Task: estimate the r2SCAN meta-GGA result for Ga1 O1 Sr1 Zn1 [P4/nmm].
Answer: magnetic moment 0.00 μB/atom

Task: estimate the r2SCAN meta-GGA result for the Ba1 Cu1 F1 Se1(102) surface [P4/nmm].
Answer: ionization potential 3.17 eV
In the lab, Ba1 Cu1 F1 Se1 (P4/nmm) shows an ionisation energy of 5.17 eV (film, XPS/UPS).

Task: estimate the r2SCAN meta-GGA result for Ca1 O3 Ta1 [Pnma].
Answer: density 7.32 g/cm³, energy above competing phases 117 meV/atom, cohesive energy 6.80 eV/atom and states at Fermi level 0.31 per eV per atom

Q: What does r2SCAN meta-GGA give for the Cs2 Cu6 P5(001) surface [I4/mmm]?
A: The surface energy is 0.33 J/m2.

Task: estimate the rev-vdW-DF2 result for Hf2 I2 Te1 [R3m].
Answer: density 8.98 g/cm³, energy above competing phases 59 meV/atom and states at Fermi level 0.07 per eV per atom

Q: What does r2SCAN meta-GGA give for Ba1 N2 Sn1 [P4/nmm]?
A: The volume is 17.9 Å³/atom.

Task: estimate the HSE06 hybrid DFT result for Cl38 F1 H1 K8 Sn7 Sr9 [P1].
Answer: calculated band gap with spin-orbit coupling 3.85 eV

Task: estimate the r2SCAN meta-GGA result for the Ni1 Sn2(211) surface [Fm$\bar{3}$m] (non-spin-polarized).
Answer: surface energy 0.79 J/m2

Task: estimate the r2SCAN meta-GGA result for Rb1 S4 V12 [Cmmm].
Answer: calculated band gap 0.00 eV

Task: estimate the HSE06 hybrid DFT result for Ni6GeSe2 [P-62m].
Answer: calculated band gap 0.00 eV

Task: estimate the r2SCAN+rVV10 result for the (112) surface of HfZr2N3 [I4/mmm].
Answer: surface energy 2.39 J/m2

Q: What does r2SCAN meta-GGA give for Pd1 Ru2 [P$\bar{3}$m1]?
A: The magnetic moment is 0.00 μB/atom.

Q: What does r2SCAN meta-GGA give for Ag1 N1 Ti2 [P$\bar{3}$m1]?
A: The cohesive energy is 5.28 eV/atom and the states at Fermi level is 0.608 per eV per atom.

Q: What does r2SCAN+rVV10 give for Hf2O3Se [P4/nmm]?
A: The magnetic moment is 0.00 μB/atom.

Q: What does r2SCAN meta-GGA give for In1 O1 Te2 Ti2 [P4/mmm]?
A: The largest atomic moment is 0.66 μB, the magnetisation is 0.00 T, the size of the spin polarisation at Fermi level is 0.00 % and the lead of parallel spins over the best other order is -50.1 meV per magnetic atom.

Task: estimate the r2SCAN meta-GGA result for Nb7Ir22Zn7 [Pmmm].
Answer: density 16.91 g/cm³, energy above competing phases 49 meV/atom, cohesive energy 6.42 eV/atom and states at Fermi level 0.34 per eV per atom

Task: estimate the rev-vdW-DF2 result for Bi1 Sc4 Se3 [P4/nmm].
Answer: magnetic moment 0.00 μB/atom

Q: What does a learned potential, on slabs that it relaxed and DFT didn't give for Er2RuSn2SiTe [P4/nmm]?
A: The mean surface energy of the equilibrium shape, from slabs that a learned potential relaxed and DFT didn't is 0.91 J/m², the share of the equilibrium shape on its main form of face, from slabs that a learned potential relaxed and DFT didn't is 47 %, the flatness of the equilibrium shape, from slabs that a learned potential relaxed and DFT didn't is 2.03, the elongation of the equilibrium shape, from slabs that a learned potential relaxed and DFT didn't is 1 and the sphericity of the equilibrium shape, from slabs that a learned potential relaxed and DFT didn't is 0.84.

Task: estimate the HSE06 hybrid DFT result for Y2SeS2 [C2/c].
Answer: calculated least direct gap 3.35 eV and calculated band gap with spin-orbit coupling 3.05 eV

Q: What does r2SCAN meta-GGA give for As2 Ca1 O6 [P$\bar{3}$1m]?
A: The volume is 11.5 Å³/atom.

Task: estimate the r2SCAN meta-GGA result for Mg2 Pt4 Si1 [P4/mmm].
Answer: density 13.11 g/cm³, energy above competing phases 47 meV/atom, cohesive energy 5.21 eV/atom and states at Fermi level 0.25 per eV per atom

Task: estimate the r2SCAN meta-GGA result for C8 N30 Si8 Zr29 [P$\bar{3}$m1].
Answer: volume 11.7 Å³/atom

Q: What does HSE06 hybrid DFT give for Ag1 Al1 Te3 Zn1 [C222$_1$]?
A: The calculated band gap is 2.01 eV.

Task: estimate the r2SCAN meta-GGA result for H1 K5 Mo3 O12 [P$\bar{1}$].
Answer: volume 16.9 Å³/atom